Computed values

1. Al6AsP3Sb2 in P3m1, [0001] axis strained uniaxially by +0.5%: revTPSS strain energy 0.236 meV/atom, uniaxial stress (+ tensile, − compressive) 0.657 GPa
2. CTi2 in R-3m: rMS-RPBEl (remark: doubtful: it includes the strain energy of another functional's geometry) ΔE (vs. Fd-3m phase) 11.41 meV/atom
3. A15 IrTi3: hybrid DFT (HSE06) (remark: without LO-TO splitting) top zone-centre optical mode 324 cm-1
4. S2ScZn in R-3m: HISS electronic density of states near the Fermi level (within about 0.2 eV) 0.395 states/eV per atom, average Fermi velocity 4.150 10⁵ m/s, polycrystalline shear modulus in the Voigt-Reuss-Hill approximation 42.25 GPa, Hill Young's modulus E_H 104.6 GPa, C11 136.8 GPa, C12 41.83 GPa
5. GeInTe2 in R-3m: optB86b-vdW formation energy per atom -0.2 eV per atom
6. HfSSe in P2_1/m: hybrid DFT (HSE06) calculated band gap 1.4 eV
7. ZrCoGe2Si2 in R3m: DFT-PBEsol bulk resistivity at room temperature 21 micro-ohm cm
8. ordered BaCaSi0.5Ge0.5O4 in Pm: DFT-PBEsol average electron effective mass 0.49 m_e
9. ordered Ba0.5Sr0.5AuGaSn2 in Amm2: rMS-RPBEl (remark: doubtful: it includes the strain energy of another functional's geometry) formation energy per atom -0.6 eV per atom
10. CSiTi2 in P4/mmm, [100] axis strained uniaxially by -0.5%: hybrid DFT (HSE06) V/N 13 Å³/atom
11. La2Pd2PAsO2 in P4mm: PBEsol+DMFT max. long-lived d moment (PM state) 0.021 Bohr magnetons, instantaneous d-shell moment (maximum over sites) 0.742 Bohr magnetons, quasiparticle mass enhancement factor m*/m_b 1.012
12. MgMoO4 in C2/c: DFT-PBEsol V/N 11 Å³/atom; vs observed: MgMoO4 (C2/m): volume = 13.23 Å³/atom (293 K, diffraction)